Simulation summary

| Formula | Symmetry | Theory | Calculated band gap [eV] | observed |
|---|---|---|---|---|
| TiZrBa2O6 | Fm-3m | GGA-PBE | 2.33 | TiZrBa2O6 (alloy, Pm-3m): band gap 3.3 eV (diffuse reflectance) |